{"formula": "V4Mo3Ru", "sg": "P4/mmm", "xc": "DFT (PBEsol)", "cell volume per atom [Å3/atom]": 14}
{"formula": "TeSe2", "sg": "P41212", "xc": "HSE06+D3(BJ)", "cell volume per atom [Å3/atom]": 28}
{"formula": "Nb5Mn4Co", "sg": "P4/mmm", "xc": "DFT (PBEsol)", "cell volume per atom [Å3/atom]": 14}
{"formula": "Mn2GeSe4", "sg": "I-42m", "xc": "DFT (r2SCAN)", "remark": "doubtful: it relaxed to a cell whose proportions differ from the given one's by over 8%", "cell volume per atom [Å3/atom]": 26, "measured": "Mn2GeSe4 (Pnma): volume = 23.35 Å³/atom (diffraction)"}
{"formula": "Fe3As", "sg": "Pm-3n", "xc": "MS-PBEl", "cell volume per atom [Å3/atom]": 12}
{"formula": "Co3Zn2B2", "sg": "Cmmm", "xc": "DFT (PBEsol)", "cell volume per atom [Å3/atom]": 10}
{"formula": "TiFePd2", "sg": "I4/mmm", "xc": "PET-OMat-S (machine-learned potential)", "cell volume per atom [Å3/atom]": 14}
{"formula": "EuAuTeF", "sg": "P4/nmm", "xc": "SevenNet-l3i5 (machine-learned potential)", "cell volume per atom [Å3/atom]": 22}
{"formula": "ordered GaP0.2As0.8", "sg": "Imm2", "xc": "DFT (PBEsol)", "cell volume per atom [Å3/atom]": 22}
{"formula": "MnFe3Pt12", "sg": "Im-3m", "xc": "DFT (PBEsol)", "remark": "not the ground state", "cell volume per atom [Å3/atom]": 14}
{"formula": "BaLuTe2F", "sg": "P4/mmm", "xc": "hybrid DFT (HSE06)", "cell volume per atom [Å3/atom]": 31}
{"formula": "CsY2TlTe4", "sg": "P-6m2", "xc": "DFT (r2SCAN)", "cell volume per atom [Å3/atom]": 37}
{"formula": "SrScS2", "sg": "R-3m", "xc": "DFT (PBEsol)", "cell volume per atom [Å3/atom]": 21}
{"formula": "Cr2NiGe", "sg": "P4/mmm", "xc": "DFT (LDA)", "cell volume per atom [Å3/atom]": 11}
{"formula": "TaVO4", "sg": "Pmn21", "xc": "DFT (r2SCAN)", "cell volume per atom [Å3/atom]": 11}
{"formula": "Cd4OS3", "sg": "Pmn21", "case": "+3% uniaxial strain along [100]", "xc": "SevenNet-l3i5 (machine-learned potential)", "cell volume per atom [Å3/atom]": 24}
{"formula": "ScHf5N4", "sg": "C2/m", "xc": "PET-OMat-S (machine-learned potential)", "cell volume per atom [Å3/atom]": 14}
{"formula": "C6H4F4I2N2", "sg": "P-1", "xc": "rVV10", "cell volume per atom [Å3/atom]": 14, "measured": "volume = 15.10 Å³/atom (180 K, diffraction)"}
{"formula": "Sc3GaO", "sg": "C2/c", "xc": "hybrid DFT (HSE06)", "cell volume per atom [Å3/atom]": 18}
{"formula": "Eu2Zn7Al", "sg": "P-4m2", "xc": "DFT (r2SCAN)", "cell volume per atom [Å3/atom]": 19}
{"formula": "ZrPtSi", "sg": "Pnma", "case": "-1% uniaxial strain along [001]", "xc": "PET-OMat-S+D3(BJ) (machine-learned potential)", "cell volume per atom [Å3/atom]": 16, "measured": "unstrained ZrPtSi (Pnma): volume = 16.17 Å³/atom (295 K, diffraction)"}
{"formula": "Mg3SnF2", "sg": "Cmcm", "case": "at 1 GPa", "xc": "PET-OMat-S (machine-learned potential)", "cell volume per atom [Å3/atom]": 17}
{"formula": "In3S4", "sg": "Fd-3m", "case": "+2% biaxial strain in the (001) plane", "xc": "SevenNet-0 (machine-learned potential)", "cell volume per atom [Å3/atom]": 25, "measured": "unstrained In3S4 (Fd-3m): volume = 22.02 Å³/atom (diffraction)"}
{"formula": "Cd3Zn3Se5Te", "sg": "P3m1", "case": "+0.8% biaxial strain in the (0001) plane", "xc": "DFT (r2SCAN)", "cell volume per atom [Å3/atom]": 27}
{"formula": "Cr2TiNbN4", "sg": "Cm", "xc": "DFT (PBEsol)", "cell volume per atom [Å3/atom]": 9}
{"formula": "Sc4Mn2Fe2Si3Ge", "sg": "Pm", "case": "-3% biaxial strain in the (010) plane", "xc": "DFT (PBEsol)", "cell volume per atom [Å3/atom]": 15}
{"formula": "ZrMoSnS6", "sg": "Cm", "xc": "r2SCAN+D3(BJ)", "cell volume per atom [Å3/atom]": 21}
{"formula": "ZrNi2In5", "sg": "I4/mmm", "xc": "vdW-DF2", "cell volume per atom [Å3/atom]": 21}
{"formula": "WPt6Sn", "sg": "P4/mmm", "xc": "hybrid DFT (HSE06)", "cell volume per atom [Å3/atom]": 16}
{"formula": "ThZrTiO6", "sg": "Cm", "case": "-1.6% uniaxial strain along [100]", "xc": "DFT (r2SCAN)", "cell volume per atom [Å3/atom]": 14}
{"formula": "VNbO5", "sg": "P4/nmm", "case": "+0.75% uniaxial strain along [100]", "xc": "optB88-vdW", "cell volume per atom [Å3/atom]": 13}
{"formula": "C14H8O2", "sg": "P21/c", "case": "at 1.5 GPa", "xc": "rVV10", "cell volume per atom [Å3/atom]": 9, "measured": "C14H8O2 (P21/c) at ambient pressure: volume = 9.96 Å³/atom (diffraction)"}